We ran HSE06 on Hf2ZrCN2 (P3m1) (-1.5% uniaxial strain along [11-20]) and found that its near-Fermi-level density of states (DOS, window half-width ≈ 0.2 eV) is 0.224 states/eV per atom, its energy relative to the unstrained structure is 3.940 meV atom⁻¹ and its axial stress under uniaxial loading (tensile positive) is -7.243 GPa. When InSbSe4 (C2/m, #12) is calculated with HSE06, the theoretical band-gap energy is 0.0 eV. When KNaNb2O6 (R3m, #160) is calculated with r2SCAN, the low-frequency dielectric constant is 52. Experiment gives KNaNb2O6 (alloy, Amm2) a static permittivity of 450 (300 K). When Mg2TeSe (P4/nmm, #129) (SL with (m, n) = (2, 2)) is calculated with PBEsol, the average volume per atom is 23 Å3/atom. We ran PBEsol+DMFT on AlNi4Sb (F-43m, #216) (with the lattice vectors of MgNi4Sb) and found that its highest long-lived on-site d-electron moment in the paramagnetic (PM) phase is 0.118 Bohr magnetons, its maximum equal-time d-shell moment is 1.011 Bohr magnetons and its m*/m_band is 1.617. We ran r2SCAN on TlO3Cl (R3m, #160) and found that its heat of formation is -0.3 eV atom⁻¹. Experiment gives TlO3Cl (phase not stated) a formation enthalpy of -134 kJ/mol (298 K). When Cs2TlVSe4 (I-42m, #121) is calculated with PBEsol+U, the average electronic part of the relative permittivity is 5.491 and the polarization-averaged long-wavelength refractive index is 2.343. We ran PBEsol on YScGaN3 (P3m1, #156) and found that its hole effective mass (harmonic mean over directions) is 0.629 m_e, its polycrystalline shear modulus in the Voigt-Reuss-Hill approximation is 80.48 GPa, its VRH-averaged elastic modulus E is 212.2 GPa, its C11 is 347.8 GPa and its C12 is 140.4 GPa. We ran HSE12 on Cu4P (I4/m, #87) and found that its bulk modulus B0 is 125 GPa. When CaMoO4 (P2/c) is calculated with GAM, the average electronic part of the relative permittivity is 4.041 and the polarization-averaged long-wavelength refractive index is 2.010. In experiments on CaMoO4 (I41/a), the refractive index is 1.97. When Si3GeS4Se4 (P1, #1) is calculated with r2SCAN, the largest normal-mode wavenumber at the simulation cell's Brillouin-zone center is 524.9 cm⁻¹ and the enthalpy of mixing ΔH_mix from the Cc end members GeSSe and SiSSe is -1.738 meV atom⁻¹. We ran PBEsol on CdMg2Cu2 (I4/mmm) (remark: doubtful) and found that its near-Fermi-level density of states (DOS, window half-width ≈ 0.2 eV) is 0.322 states/eV per atom. When RuPt2Zn (I-4m2, #119) is calculated with PET-OMat-S (machine-learned potential), the bulk modulus B0 is 218 GPa. When BeHg4S4Te (R3m, #160) is calculated with r2SCAN+D4, the theoretical band-gap energy is 0.0 eV. We ran SG4 on CsIF (I4/mmm, #139) and found that its C13 is 12.56 GPa, its C33 is 54.97 GPa, its C44 is 3.85 GPa, its VRH Poisson's ratio is 0.322, its longitudinal sound speed in the polycrystalline material is 2.301 km s⁻¹ and its polycrystalline shear wave velocity is 1.179 km s⁻¹. When Ni2CuPb (I4/mmm, #139) is calculated with vdW-DF3-opt2, the minimum optical phonon frequency ω_min at the Γ point (imaginary modes negative) is 113.4 cm⁻¹.